1. Sr2Rh5Ge4 [#69], neutral Ge_Rh defect (site 3 of 3), vs. pure elements, 33 atoms/cell: PBEsol defect formation enthalpy ΔH_f 2.09 eV
2. Ru5PtAg4Cu4 [#2]: optB88-vdW density of electronic states g(E) within roughly 0.4 eV on either side of the Fermi level 0.864 states/eV per atom
3. CuAg3Hg2Si2S8 [#1]: evGW0@r2SCAN computed bandgap energy 1.34 eV
4. BaRh2F12 [#2], Cl_F defect (site 2 of 6), 1 of 24 replaced: r2SCAN+D3(BJ) computed maximum bandgap in the neighbourhood of the Fermi energy 1.914 eV, computed occupied-unoccupied gap 0.123 eV
5. AgCu7 [I4/mmm], (100) surface, 9.1 Å film: MACE-MPA-0 (machine-learned potential) γ_surf 1.26 J/m²
6. AgCrTe2 [#166], (10-10) surface plane, d_slab = 5.7 Å: PBEsol+DMFT largest lasting magnetic moment of any d shell in the paramagnetic regime 4.436 μB, largest instantaneous d-shell magnetic moment 4.508 μB
7. Mg2Ga [P-62m]: HSE03 density of electronic states g(E) within roughly 0.4 eV on either side of the Fermi level 0.295 states/eV per atom
8. NbIr [Pmma], Cu substituting for Nb (site 2 of 2), 1 in 12: r2SCAN substitutional energy 1.17 eV
9. NaAsS2 [#15], (001) surface plane, d_slab = 5.5 Å: HSE12 computed bandgap energy 2.30 eV; vs lab value: bulk NaAsS2 (P21/c): band gap 2.23 eV
10. MoVS3Se [Pm]: HSE06+D3(BJ) density of electronic states g(E) within roughly 0.4 eV on either side of the Fermi level 0.333 states/eV per atom
11. Sb6Se2Te7 [#1], Sn_Sb defect (site 6 of 6), 1 of 12 replaced: vdW-DF-cx (remark: doubtful: it includes the strain energy of another functional's geometry) substitutional energy -0.27 eV
12. BiSb3S3Te3 [#6]: rVV10 average volume per atom 30.8 A^3/atom
13. chalcopyrite copper indium ditelluride, Sr_In defect, 1 of 8 replaced: r2SCAN average bond length at the dopant site (4 nearest neighbors) 3.115 Å, volume change per atom 2.173 %
14. SrMg2InGe [#107], (100) surface plane, d_slab = 9.1 Å: LDA work function φ 3.58 eV
15. MgPdAuZn [#216], (110) surface plane, d_slab = 6.6 Å: r2SCAN density of electronic states g(E) within roughly 0.2 eV on either side of the Fermi level 0.373 states/eV per atom
16. TaSe2H [#160], two-dimensional (2D) nanosheet, 3-layer stack: HSE06+D3 computed bandgap energy 2.53 eV
17. ScSiTe3 [#162]: N12 computed bandgap energy 0.52 eV
18. Rb2NaMnO4 [#11], (010) surface plane, d_slab = 8.9 Å: PBEsol γ_surf 0.40 J/m²
19. Cu5Al2Si [#139]: r2SCAN formation enthalpy -0.09 eV atom⁻¹
20. V4AlSe8 [#216], Sn_V defect, 1 of 8 replaced: r2SCAN (remark: doubtful: the cells may be in different spin or electronic states, so their differences needn't come from the stated change) substitutional energy 0.94 eV
21. BaPt3 [#12], neutral V_Pt defect (site 3 of 3), 36 atoms per supercell: BEEF-vdW density of electronic states g(E) within roughly 0.4 eV on either side of the Fermi level 0.581 states/eV per atom
22. GeSb2Se2Te2 [#8], S_Te defect (next to 3 Ge and 3 Sb), 1 of 12 replaced: GAM computed occupied-unoccupied gap 0.148 eV
23. Ta4VN5 [#187], neutral B_i defect, vs. pure elements, 40 atoms/cell: SevenNet-0 (machine-learned potential) defect formation enthalpy ΔH_f 1.15 eV
24. PtNi5Ga2 [#139], Co_Pt defect, 1 of 4 replaced: PBEsol density of electronic states g(E) within roughly 0.4 eV on either side of the Fermi level 0.999 states/eV per atom, spin polarization near the Fermi level -31.64 %, net spin magnetisation per cell 7.223 μB, highest spin magnetic moment among all atomic sites 1.292 μB